Simulation summary

Cs2Sn2O3 in R-3m, temperature: 300, carriers: holes, doping: 19 by DFT (r2SCAN) => mobility of holes at 300 K by AMSET along the second-best axis 47 cm²/(V s), share of polar phonons in the pure crystal's scattering of holes at 300 K 100 %, rate at which polar phonons scatter holes in the pure crystal at 300 K 128.5 per ps, mobility with 10¹⁹ holes per cm³ at 300 K by AMSET 90 cm²/(V s), conductivity with 10¹⁹ holes per cm³ at 300 K by AMSET 145 S/cm, peak figure of merit with holes at 300 K for an assumed lattice 0.09
KHgScSe3 in Cmcm by r2SCAN+rVV10 => density 5.48 g/cm³, energy above competing phases 68 meV/atom, cohesive energy 3.61 eV/atom
magnesia in Fm-3m by an optimally tuned hybrid => calculated band gap 8.22 eV; vs lab value: band gap 7.8 eV (magnesia)
Bi2TlNaS4 in C2/m by r2SCAN+rVV10 => density-of-states mass of the electrons 0.28 mₑ, electron mass in the lightest direction 0.17 mₑ, electron mass in the heaviest direction 0.67 mₑ, electrons' distance to the next band at their edge 1.32 eV, density-of-states mass of the holes 0.57 mₑ, hole mass in the lightest direction 0.34 mₑ
gallia in R3m by r2SCAN+rVV10 (remark: without LO-TO splitting) => top optical phonon 728 cm-1; vs lab value: Ga2O3 (beta, monoclinic, C2/m): highest zone-centre phonon 767.3 cm⁻¹ (293 K, polarized micro-Raman)
Ag4Pd2Sr in I4/mmm by DFT (r2SCAN) => density 9.02 g/cm³, energy above competing phases 57 meV/atom, states at Fermi level 0.30 per eV per atom
BiNa2K in Fm-3m by hybrid DFT (HSE06) => calculated least direct gap 0.54 eV
IrHfSi in I41md by DFT (PBE) => energy of formation -0.75 eV/atom